At the PBE+U level, InFeSrF$_{7}$ (C2/c) shows an average volume per atom of 14.1 Å3/atom. At the r2SCAN+D3(BJ)-ATM level, Ta$_{2}$SeS (P$\bar{6}$m2) shows an average volume per atom of 16.2 Å3/atom. At the PBE level, Mo$_{2}$WHfN$_{4}$ (C2/m) (+1% biaxial strain in the (001) plane) shows an average volume per atom of 10.7 Å3/atom. At the BKS (force field) level, silica (C2/c) (remark: doubtful: it relaxed to a cell whose proportions differ from the given one's by over 8%) shows an average volume per atom of 13.2 Å3/atom. As measured, SiO2 (C2/c) has a volume of 17.22 Å³/atom (diffraction). At the PBE level, Cd$_{4}$SSe$_{3}$ (Pm) shows an average volume per atom of 28.9 Å3/atom. At the LDA level, GaIn$_{3}$Te$_{2}$Se$_{2}$ (P3m1) (+1% uniaxial strain along [1-100]) shows an average volume per atom of 29.9 Å3/atom. At the PET-MAD-S 1.6 (machine-learned potential) level, zinc-blende CdS (F-43m) (at 2 GPa) shows an average volume per atom of 24.6 Å3/atom. When CdS (F-43m) at ambient pressure is measured, the volume is 24.81 Å³/atom (diffraction). According to LDA, ZnMgO$_{2}$ (P3m1) (-0.8% uniaxial strain along [0001]) has an average volume per atom of 11.5 Å3/atom. At the PBEsol level, Pd3IrPt2Ge3 (Pm) shows an average volume per atom of 15.0 Å3/atom. At the r2SCAN level, rocksalt strontium telluride (Fm$\bar{3}$m) (+0.8% biaxial strain in the (001) plane) shows an average volume per atom of 38.3 Å3/atom. According to PBEsol, VWCN (I$\bar{4}$m2) has an average volume per atom of 9.4 Å3/atom. At the SevenNet-l3i5 (machine-learned potential) level, WGeSi (I4mm) shows an average volume per atom of 14.5 Å3/atom. According to PBEsol, Hg$_{2}$AsF (R$\bar{3}$m) (at 10 GPa) has an average volume per atom of 16.3 Å3/atom. According to PET-MAD-S 1.6 (machine-learned potential), Sn$_{2}$Cu$_{2}$La (P4/nmm) (+1.5% uniaxial strain along [001]) has an average volume per atom of 21.4 Å3/atom. As measured, unstrained Sn2Cu2La (P4/nmm) has a volume of 20.94 Å³/atom (diffraction). According to r2SCAN+rVV10, Al2B4N3Sb3 (Amm2) has an average volume per atom of 16.8 Å3/atom. At the PBEsol level, Sr2HfSnO6 (I4/m) shows an average volume per atom of 13.3 Å3/atom. According to SevenNet-l3i5+D3(BJ) (machine-learned potential), O3-VNaO$_{2}$ (-1.5% biaxial strain in the (001) plane) (remark: not the ground state) has an average volume per atom of 10.5 Å3/atom. According to PET-OMAD-S (machine-learned potential), V$_{6}$SbN$_{2}$ (P312) has an average volume per atom of 13.0 Å3/atom. According to LDA, SnCdCu$_{2}$O$_{4}$ (P$\bar{3}$m1) (at 1 GPa) has an average volume per atom of 11.9 Å3/atom. According to r2SCAN, Sn$_{2}$TiZr (Pmn2$_{1}$) (-1.5% biaxial strain in the (010) plane) has an average volume per atom of 21.4 Å3/atom. According to PET-OMat-S (machine-learned potential), FeSrSiO$_{2}$ (P4/mmm) has an average volume per atom of 16.0 Å3/atom. According to RPBE, Ni$_{2}$HfSi$_{2}$ (I4/mmm) (-1% uniaxial strain along [001]) has an average volume per atom of 13.9 Å3/atom. At the LDA level, boron nitride (Fm$\bar{3}$m) shows an average volume per atom of 5.2 Å3/atom. As measured, BN (F-43m) has a volume of 5.91 Å³/atom (diffraction). At the PBE level, hexagonal potassium bismuthide (P6$_{3}$/mmc) shows an average volume per atom of 46.7 Å3/atom. When K3Bi (P63/mmc) is measured, the volume is 45.17 Å³/atom (diffraction). At the MACE-MPA-0 (machine-learned potential) level, Zn$_{4}$S$_{3}$O (P3m1) (+1% biaxial strain in the (0001) plane) shows an average volume per atom of 18.4 Å3/atom. At the rigid-ion Morse (force field) level, ZnMgLi$_{4}$SiGeO$_{8}$ (Pm) (at 6 GPa) shows an average volume per atom of 10.1 Å3/atom. According to r2SCAN, Sb$_{2}$GaPAs$_{2}$ (Immm) (at 2 GPa) has an average volume per atom of 21.3 Å3/atom. At the rev-vdW-DF2 level, PbSi$_{3}$C$_{2}$Ge$_{2}$ (P3m1) shows an average volume per atom of 16.6 Å3/atom. According to PBEsol, Na$_{2}$KBN$_{2}$ (I4/mmm) has an average volume per atom of 15.1 Å3/atom. At the MACE-MPA-0+D3(BJ) (machine-learned potential) level, BaTaSbO6 (F-43m) shows an average volume per atom of 14.2 Å3/atom. According to r2SCAN+rVV10, CaSe2 (I4/mmm) (+1% uniaxial strain along [001]) has an average volume per atom of 26.7 Å3/atom. At the PBE level, CrMnSi2 (P21) (+1% uniaxial strain along [010]) shows an average volume per atom of 12.0 Å3/atom.